Nb2Ni7Ga5 in P-3m1 was studied in r2SCAN, where its shear modulus of elasticity equals 66 GPa and its modulus of elasticity in tension equals 176 GPa.

Within r2SCAN, Li4ZnAl3 in P-4m2 is found to have a charge-current spin polarization Pj (majority spin positive) of 0.0 %.

Within vdW-DF3-opt2, 2H-MoTe2 in P63/mmc is found to have a net magnetization of 0.0 μ_B/atom.

Na2Te4O11 in Imm2 was studied in r2SCAN, where its E_f equals -1.2 eV per atom.

Within HSE06, alpha-SnO is found to have a volume of 18 Å³ per atom. In the lab, SnO (P4/nmm) shows a volume of 18.13 Å³/atom (296 K, diffraction).

Within r2SCAN, NaIrP2O7 in P-31c is found to have a net magnetization of 0.0 μ_B/atom.

Within r2SCAN, Th2GeON in P3m1 is found to have an E_f of -2.1 eV per atom.

Within r²SCAN+rVV10, Hf3ZrHg5 in I4mm is found to have a calculated VBM–CBM gap of 0.0 eV.

KSbSe2 in C2/c was studied in r²SCAN+rVV10, where its lightest principal electron mass equals 0.329 m₀, its largest principal value of the conduction-band effective mass tensor equals 2.821 m₀, its m*_DOS,e equals 1.045 m₀, its interband spacing to the next-higher band at the electron band edge equals 0.16 eV, its minimum eigenvalue of the hole effective-mass tensor equals 0.709 m₀ and its hole effective mass in the heaviest direction equals 2.07 m₀.

Pd2HgP2S2 in P21/c was studied in HSE06 with spin-orbit coupling, where its calculated VBM–CBM gap equals 1.2 eV.

CaHf2S4 in P2/m was studied in r²SCAN+rVV10, where its net magnetization equals 0.0 μ_B/atom.

Within r2SCAN, Na5Li4NS3 in P-43m is found to have a net magnetization of 0.0 μ_B/atom.

Within r2SCAN, Li2Sn3 in P4/mbm is found to have an E_f of -0.2 eV per atom.

CsBiSnSe3 in P3m1 was studied in r²SCAN+rVV10, where its E_f equals -0.8 eV per atom.

Within r2SCAN, CaN2 in Immm is found to have a max. atomic moment of 0.30 μB, a saturation magnetization of 0.00 T, a Fermi-level spin polarization magnitude of 0.0 % and an energy of the lowest non-ferromagnetic order relative to the ferromagnetic state of -47 meV per magnetic atom.

Within PBEsol, BaSn5 in P6/mmm is found to have a theoretical density of 6.99 g/cm3 and a total density of states (TDOS) at EF of 0.46 per eV per atom.